Computed values

Compound & Space group & System & Functional & V/N [Å3/atom] & lab value \\
\hline
PtRh & P4/mmm, no. 123 & - & HSE06 hybrid DFT & 14 & - \\
BeHgZnTe3 & Imm2, no. 44 & - & revPBE0 & 29 & - \\
ordered NiZr0.5Ti0.5O3 & R3, no. 146 & - & DFT (PBEsol) & 10 & - \\
Mg2La2Ag3AuAl2 & C2, no. 5 & - & TM & 22 & - \\
Cd7S4Te3 & R3m, no. 160 & - & Stillinger-Weber (force field) & 28 & - \\
ordered TiS1.25Te0.75 & P3m1, no. 156 & - & rVV10 & 23 & - \\
orthorhombic beryllium silicon nitride & Pna21, no. 33 & biaxial ε∥ = +0.8%, (001) plane & r2SCAN meta-GGA & 8 & unstrained BeSiN2 (Pna21): volume 8.36 Å³/atom (diffraction) \\
FeNi2ZnN & P4/mmm & - & HSE06 hybrid DFT & 11 & - \\
GaGeSb & P-3m1, no. 164 & - & SevenNet-l3i5 (machine-learned potential) & 27 & - \\
dimolybdenum nitride & P-31m, no. 162 & - & SCAN+rVV10 & 12 & Mo2N (I41/amd): volume 11.76 Å³/atom (diffraction) \\
Li2BeZnSb2 & P-4m2, no. 115 & - & DFT (PBEsol) & 19 & - \\
Na2AgAuSe2 & P-6m2 & - & DFT (PBEsol) & 22 & - \\